Q: What does DD-r2SCANH give for a Rh_{Si} center in C-type Lu2Si2O7 (25% Rh-doped)?
A: The theoretical widest gap near the Fermi level is 4.505 eV, the theoretical gap between filled and empty levels is 4.505 eV, the net spin moment of the cell is 1 μB and the largest spin moment on one atom is 0.539 μB.
When undoped Lu2Si2O7 (C2/m) is measured, the optical gap is 7.15 eV (10 K, exciton peak in synchrotron VUV luminescence excitation).